First-principles data

compound & symmetry & case & method & remark & V/N [Å^3/atom] & lab value \\
\hline
orthorhombic Ag2SbGaSe4 & Ama2 & - & DFT (PBEsol) & - & 26.9 & - \\
KBaBi & P-62m & - & MS2 & - & 42.6 & - \\
monoclinic C22F14 & C2/m & - & PET-OMAD-S+D3(BJ) (machine-learned potential) & - & 12.8 & volume = 12.50 Å³/atom (diffraction) \\
Li3PO4 & I-42m & - & r²SCAN-L & - & 9.5 & Li3PO4 (Pnma): volume = 9.83 Å³/atom (diffraction) \\
tetragonal Ga6AuCa & P4/mmm & - & MACE-MPA-0 (machine-learned potential) & - & 20.5 & - \\
NbNi3 & Pmmn & -3% uniaxial strain along [100] & DFT (PBEsol) & - & 11.8 & unstrained NbNi3 (Pmmn): volume = 12.32 Å³/atom (diffraction) \\
orthorhombic Ag2Te3 & Fdd2 & - & DFT (PBEsol) & - & 28.8 & - \\
AgCuIn2Te4 & I-4 & - & DFT (PBEsol) & - & 31.3 & - \\
CuAlS2 & P63/mmc & - & r2SCAN meta-GGA & - & 18.5 & CuAlS2 (I-42d): volume = 18.38 Å³/atom (diffraction) \\
trigonal Nb3TiTa2C6 & P3m1 & - & r2SCAN meta-GGA & - & 13.9 & - \\
Ru4NiAl5 & C2/m & -1.5% uniaxial strain along [010] & PET-MAD-S 1.6 (machine-learned potential) & - & 12.9 & - \\
trigonal GaIn5Sb6 & P3m1 & at 4 GPa & PET-OMAD-S+D3(BJ) (machine-learned potential) & - & 30.1 & - \\
tetragonal In3Rh & P42/mnm & at 4 GPa & r2SCAN meta-GGA & - & 21.4 & - \\
tetragonal Au2Ag5 & I4/mmm & +1% biaxial strain in the (100) plane & HSE06 hybrid DFT & - & 17.9 & - \\
hexagonal Cu6WTi2 & P6/mmm & - & DFT (PBEsol) & - & 12.7 & - \\
Pt7Al3 & C2/m & - & DFT (PBEsol) & - & 14.6 & - \\
cubic Cu3SbS4 & P-43m & - & r2SCAN meta-GGA & - & 19.4 & Cu3SbS4 (I-42m): volume = 19.55 Å³/atom (diffraction) \\
Be2SSe & I-42d & - & r2SCAN meta-GGA & - & 15.8 & - \\
Co3Ge2Te2 & R-3m & - & MACE-MPA-0 (machine-learned potential) & doubtful: it relaxed to a cell whose proportions differ from the given one's by over 8% & 17.4 & - \\
Ba2Pb2As2O & I4/mmm & - & MACE-MPA-0 (machine-learned potential) & - & 29.7 & - \\
hexagonal Hf2N2Se & P63/mmc & +1.6% biaxial strain in the (0001) plane & r2SCAN meta-GGA & - & 15.1 & - \\
hexagonal Bi2MgN & P63/mmc & - & SevenNet-0 (machine-learned potential) & - & 21.5 & - \\
rhombohedral Sn6InCu & R-3 & - & SevenNet-l3i5 (machine-learned potential) & doubtful: it relaxed to a cell whose proportions differ from the given one's by over 8% & 26.4 & - \\
chalcopyrite CuAlSe2 & I-42d & +3% biaxial strain in the (100) plane & r2SCAN meta-GGA & - & 22.1 & unstrained CuAlSe2 (I-42d): volume = 21.54 Å³/atom (diffraction) \\
trigonal PbInLuCl6 & P312 & - & SevenNet-0 (machine-learned potential) & - & 34.1 & - \\
monoclinic AlCoSc2Ge & C2/m & - & HSE06 hybrid DFT & - & 17.2 & - \\
monoclinic Nb3Ta8 & C2/m & at 4.5 GPa & DFT (PBEsol) & - & 17.3 & - \\
HfTiIr6 & Fm-3m & - & DFT (PBEsol) & - & 14.6 & - \\
tetragonal Hg2GeTe4 & I-42m & - & PET-OMAD-S (machine-learned potential) & - & 33.6 & - \\
orthorhombic Al2NiAgCo4 & Cmmm & - & MACE-MPA-0 (machine-learned potential) & - & 12.4 & - \\
tetragonal Cu2Rh5Mn & I4/mmm & - & DFT (PBEsol) & - & 12.8 & - \\
trigonal SnPb5Se6 & P-3m1 & +1% biaxial strain in the (11-20) plane & GFN1-xTB (tight binding) & - & 25.6 & - \\